First-principles data

Formula	Space group	Case	Functional	Volume [Å³ per atom]	observed
α-AgSbS2	C2/c	+1.2% biaxial strain in the (100) plane	r2SCAN	24.5	unstrained AgSbS2 (C2/c): volume 23.17 Å³/atom (diffraction)
Ta$_4$Cr$_3$	I4/mmm, tetragonal	-	PET-OMat-S (machine-learned potential)	15.3	-
CrCoAl	I4mm, tetragonal	-	WC	11.5	-
Pt$_7$NiGe$_4$	C2/m, monoclinic	-	optPBE-vdW	15.8	-
Na$_6$CdSn$_2$	C2/m, monoclinic	pressurized to 6 GPa	revTPSS	23.3	-
V3NbRu2	P4/mmm	-	r2SCAN	14.1	-
C4HClN2S2	P21/c	-	vdW-DF2	17.2	volume 16.40 Å³/atom (100 K, diffraction)
AlHfTi$_2$N$_4$	P2/m, monoclinic	-	r2SCAN	9.8	-